* beta-zirconium diiodide, freestanding sheet, 1L nanosheet: rev-vdW-DF2 ionization energy 4.36 eV
* Ti2CN (space group P4/mmm, #123), neutral carbon monovacancy, 32-atom simulation cell, with respect to the elemental phases: DFT (LDA) (remark: doubtful: it includes the strain energy of another functional's geometry) formation enthalpy 0.79 eV
* HfZrSi2O8 (space group C2/m): HSE06@PBE computed largest energy gap near the Fermi level 4.605 eV, computed energy of the lowest unoccupied state relative to the highest occupied state 4.605 eV
* yttrium fluoride (space group Pm-3m, #221): DFT (LDA) computed electronic band gap 7.05 eV
* cesium mercury fluoride CsHgF3 (space group P4/mmm, #123), neutral fluorine monovacancy (site 1 of 2), referenced to the elemental phases, 30 atoms per supercell, biaxial ε_∥ = +2% in (001): DFT (r2SCAN) formation enthalpy 3.49 eV
* lead telluride, film with its surfaces parallel to the (010) planes, thickness ~8 Å, S replacing the outermost Te atoms: DFT (PBEsol) CBM depth below vacuum 4.30 eV
* In2Ga3As5 (space group I-4m2), (100) surface, 8.2 Å film: DFT (r2SCAN) ionization energy 5.09 eV
* ordered Hg0.5Zn0.5S (space group P3m1, #156), lithium incorporated on the mercury sublattice, site fraction 1/9: DFT (PBEsol) computed largest energy gap near the Fermi level 0.692 eV, computed energy of the lowest unoccupied state relative to the highest occupied state 0.000 eV
* Mg4SO3 (space group Pm-3m, #221): PBE+D3(BJ) mean atomic volume 11.6 A^3/atom
* anti-CdI2-type dititanium oxide, (10-10) facet, thickness t = 12.8 Å: DFT (PBEsol) mean distance to the closest neighbouring atom 2.064 Å, film thickness (nucleus to nucleus) 11.51 Å, minimum interatomic distance 1.979 Å
* cubic iron(II,III) oxide: DFT (PBEsol) lattice parameter a 8.267 Å [experiment: a = 8.395 Å (diffraction)]
* silicon (space group Ia-3, #206), neutral single vacancy, 32-atom simulation cell, with respect to the elemental phases: DFT (PBEsol) (remark: doubtful: it includes the strain energy of another functional's geometry) formation enthalpy 2.02 eV [experiment: Si (Fd-3m): vacancy formation energy = 3.6 eV (error 0.5 eV)]
* ordered AlP0.25As0.75 (space group R3m, #160), oxygen incorporated on the phosphorus sublattice, site fraction 1/4: DFT (r2SCAN) lattice parameter a 3.986 Å, lattice parameter c 38.42 Å, ⟨d_NN⟩ (dopant site, 4-fold coordination) 2.274 Å, per-atom volume change ΔV/V_0 -1.974 %
* zinc-blende InP (space group F-43m), (110) surface, 8.3 Å film: DFT (PBEsol) γ_surf 0.68 J m-2 [experiment: surface energy = 0.86 J/m² (single crystal, (110) face, indentation bend fracture)]
* RbK2B2Ta3O12 (space group Amm2, #38): DFT (PBEsol) (remark: doubtful) hole effective mass (harmonic mean over directions) 3.069 m₀
* ordered Zr0.5Ti0.5Se2 (space group P2/m, #10), freestanding sheet, 2-layer stack: PBE+D2 (remark: doubtful) N(E) within ~0.2 eV of E_F 0.165 states/eV per atom
* CoNiGeSi (space group P4mm, #99): PET-OMat-S (machine-learned potential) C44 95.30 GPa
* beta-silicon carbide, (110) facet, hydrogen-terminated film, 7.7 Å thick: PBE0@PBE ionization energy 6.07 eV
* CrSi (space group P63/mmc): DFT (PBE) mean atomic volume 17.4 A^3/atom [experiment: CrSi (P213): volume = 12.33 Å³/atom (diffraction)]
* Y2Al2GeSi (space group C2/m, #12): DFT (PBE) formation enthalpy -0.66 eV per atom
* NbWS2Se2 (space group P-6m2, #187), antimony incorporated on the sulfur sublattice, Sb doping level: 25%: DFT (PBE) N(E) within ~0.4 eV of E_F 0.381 states/eV per atom
* Hf2PtCu intermetallic, film with its surfaces parallel to the (110) planes, with a thickness of about 9 Å: DFT (PBE) N(E) within ~0.2 eV of E_F 0.949 states/eV per atom
* PdAuPb4 (space group I422): TPSS (remark: doubtful: it includes the strain energy of another functional's geometry) mixing energy relative to PdPb2 and AuPb2 in the I4/mcm structure 10.37 meV per atom
* TaNbC2 (space group R-3m), (10-10) surface, 3.6 Å film: DFT (PBEsol) N(E) within ~0.2 eV of E_F 0.485 states/eV per atom